MoTe$_{2}$ (space group P2$_{1}$/m), isolated sheet, layer count 2; DFT (LDA); electron work function 4.69 eV; vs experiment: MoTe2 (1T' (monoclinic), P21/m): work function = 4.5 eV (film, UPS)
InLiO (space group P4/mmm), (1 1 0) surface, d$_{slab}$ = 6.2 Å; DFT-PBE; electron work function 3.73 eV
Ni (space group Fm$\bar{3}$m), (0 0 1) surface, d$_{slab}$ = 10.4 Å; DFT-PBE; electron work function 4.94 eV; vs experiment: work function = 5.22 eV ((001) face)
ZrSnS$_{4}$, gallium at the tin position in a sheet, x_Ga = 16.7%; DFT-PBE; electron work function 6.71 eV
SrSi$_{2}$, (001) thin film, film thickness ~8 Å; AM05; electron work function 3.25 eV
CaAg$_{2}$P$_{2}$ (space group I4/mmm), (1 0 0) surface, d$_{slab}$ = 8.4 Å; DFT (LDA); electron work function 3.99 eV
PdNi$_{2}$ (space group Immm), (1 0 0) surface, d$_{slab}$ = 4.0 Å; DFT-PBE; electron work function 4.56 eV
WMoGe$_{2}$Si$_{2}$ (space group Cmmm), (1 0 0) surface, d$_{slab}$ = 4.7 Å; DFT-r2SCAN; electron work function 4.74 eV
Th2CoN3 (space group Immm), (100) surface, 7.0 Å film; DFT-r2SCAN (remark: doubtful); electron work function 3.16 eV
BaAl$_{4}$, (100) thin film, film thickness ~9 Å; revPBE; electron work function 3.39 eV
RhAl$_{3}$ (space group Pm$\bar{3}$m), (1 1 1) surface, d$_{slab}$ = 6.7 Å; DFT-PBEsol; electron work function 4.46 eV
TaV (space group Cmmm), (1 0 0) surface, d$_{slab}$ = 6.4 Å; DFT-PBEsol; electron work function 3.86 eV
ZrSeTe (space group P3m1), isolated sheet, layer count 5; PBE+D3(BJ) (remark: doubtful); electron work function 4.99 eV
Nb2VCN2 (space group I4/mmm), (001) surface, 6.7 Å film; DFT-r2SCAN; electron work function 2.93 eV
IrPd$_{3}$ (space group P$\bar{3}$m1), (10$\bar{1}$0) surface, d$_{slab}$ = 7.0 Å; DFT (LDA); electron work function 5.64 eV
Ti, (10$\bar{1}$0) thin film, approximately 11 Å thick, with Al on the outermost Ti sites; DFT-PBE; electron work function 4.40 eV
Na$_{2}$Au (space group I4/mcm), (1 0 1) surface, d$_{slab}$ = 11.2 Å; r2SCAN+D3(BJ); electron work function 2.72 eV
AgCo$_{3}$ (space group Pm$\bar{3}$m), (1 1 1) surface, d$_{slab}$ = 6.4 Å; DFT-PBE; electron work function 4.88 eV
Hf3CN2 (space group C2/m), (100) surface, 4.9 Å film; DFT-r2SCAN; electron work function 3.66 eV
HfPtSi (space group Pnma), (1 1 0) surface, d$_{slab}$ = 8.3 Å; DFT-PBEsol; electron work function 4.14 eV
Pb$_{4}$SnSe$_{5}$ (space group I4/mmm), (1 0 0) surface, d$_{slab}$ = 6.4 Å; DFT-PBEsol; electron work function 4.07 eV
LaPd$_{2}$In (space group P6$_{3}$/mmc), (10$\bar{1}$0) surface, d$_{slab}$ = 12.0 Å; DFT-r2SCAN; electron work function 3.24 eV
1T-TiSe2 (space group P-3m1), sheet, 2 layers; optB88-vdW; electron work function 5.53 eV
FeSi-type RuGe, (0 0 1) surface, d$_{slab}$ = 9.7 Å; BLYP; electron work function 4.26 eV